LDA gives CaTiF6 [Fm-3m] (-1% uniaxial strain along [110]) a theoretical smallest direct gap of 4.890 eV. HSE06 gives tetragonal silver aluminum disulfide (AgAlS2) [P42/m] a theoretical smallest direct gap of 4.067 eV. Measurements on AgAlS2 (I-42d) find a band gap of 3.13 eV (single crystal, room-temperature gap).